formula  space group  system  experiment  functional  remark  result
Mg2Si  Fm-3m  neutral O interstitial, 24-atom cell  undoped Mg2Si (cubic, Fm-3m): band gap 0.77 eV  HSE06  -  calculated largest E_g near the Fermi energy 0.429 eV; calculated energy of the lowest unoccupied state relative to the highest occupied state 0.429 eV
Pd2TeSe3  P21  -  -  MACE-MPA-0 (machine-learned potential)  -  VRH shear modulus G 22.01 GPa; Young's modulus E in the Hill approximation 59.08 GPa
SiS2  -  (110)-oriented film, about 10 Å thick, with Se for the outermost S  -  LDA  -  IP 6.13 eV
anatase TiO2(1 1 0)  -  6.7 Å film  -  PBE  -  average nearest-neighbor distance ⟨d_NN⟩ 1.859 Å; height difference between the highest and lowest nuclei in the film 5.636 Å; min. internuclear distance 1.797 Å
4H-Ag(0001)  P63/mmc, hexagonal  12.1 Å film  Ag (Fm-3m): mean surface energy 1.13 J/m² (solid-vapor interface)  LDA  doubtful: it includes the strain energy of another functional's geometry  surface energy per unit area 1.14 J m-2
Ni  Fm-3m  -  ordered moment 0.6 μB (for Ni, reduced to saturation at 0 K), plasma energy 4.9 eV; Ni (Fm-3m): product of resistivity and mean free path 18.3 10⁻¹⁶ Ω m² (film, 295 K, by Fuchs' model, Fuchs-Sondheimer fit of resistivity against thickness)  revPBE  -  DOS within ~0.4 eV of E_F 1.571 states/eV per atom; spin polarisation near the Fermi level -69.23 %; maximum spin magnetic moment on a single atom 0.624 Bohr magnetons; Drude ħω_p (rms average over x, y and z) 6.871 eV; orientation-averaged ρλ product 4.280 10⁻¹⁶ Ω m²
Ga2AlP2As  P3m1  Ge substituting for P (next to 3 Al and 1 Ga), 1 in 8  -  MACE-MPA-0 (machine-learned potential)  -  ΔE_sub 1.53 eV
orthorhombic NiSi  Pnma, orthorhombic  -  volume 12.15 Å³/atom (diffraction)  PBE  -  atomic volume 12.3 Å³/atom
ZnInAlS4  R3m  Sn substituting for In, 1 in 4  -  mBJ  doubtful: the moment doesn't fit the electron count, so bands are partly filled on this k-mesh  M_tot per cell 0.778 Bohr magnetons; maximum spin magnetic moment on a single atom 0.207 Bohr magnetons
Al5As2Sb3  I-4m2  neutral Sb interstitial, 30-atom cell  -  PBEsol  -  calculated energy of the lowest unoccupied state relative to the highest occupied state 0.000 eV
Hf2TiSiO8  I-4m2, tetragonal  -  -  LDA  -  average high-frequency dielectric constant 4.515
rhombohedral Al4C3  R-3m  (11-20) surface, 5.0 Å film  -  LDA  -  IP 4.78 eV